Crystal & Symmetry & System & Method & Remark & Highest optical phonon frequency at Γ [cm⁻¹] & lab value \\
\hline
CdGe$_2$Br$_6$ & C2/m & - & r2SCAN+rVV10 & without LO-TO splitting & 190 & - \\
InAl$_3$N$_3$As & R3m & (0001) in-plane biaxial strain of +1.5% & DFT (PBEsol) & doubtful: the k-mesh, or the interpolation on it, may be too coarse; without LO-TO splitting & 712 & - \\
Mn$_3$Si$_4$ & I4/mmm & - & DFT (PBEsol) & without LO-TO splitting & 481 & - \\
strontium thioaluminate & I422 & - & hybrid DFT (HSE06) & without LO-TO splitting & 520 & - \\
Ag3PdNi & P2/m & at 8 GPa & MACE-MPA-0 (machine-learned potential) & without LO-TO splitting & 232 & - \\
LiCdInSe$_3$ & Cm & (001) in-plane biaxial strain of -1.2% & DFT (r2SCAN) & without LO-TO splitting & 372 & - \\
Pb$_3$SnS$_4$ & R$\bar{3}$m & 8 GPa & DFT (PBEsol) & without LO-TO splitting & 263 & - \\
alpha-rhombohedral elemental boron & - & - & DFT (PBEsol) & without LO-TO splitting & 1183 & - \\
W$_3$TaSi$_2$C$_6$ & P3m1 & - & DFT (r2SCAN) & without LO-TO splitting & 757 & - \\
antifluorite dimagnesium silicide & - & +2.4% uniaxial deformation along [001], cell otherwise fixed & PET-OMAD-S (machine-learned potential) & without LO-TO splitting & 266 & unstrained Mg2Si (Fm-3m): highest zone-centre phonon 266.9 cm⁻¹ (300 K, infrared-active TO mode) \\
TiRu$_4$Zn$_2$Ge & P4/mmm & - & PET-OMat-S (machine-learned potential) & without LO-TO splitting & 256 & - \\
Cd$_3$Zn$_2$STe$_4$ & Cm & (010) in-plane biaxial strain of -1.2% & DFT (PBEsol) & without LO-TO splitting & 294 & - \\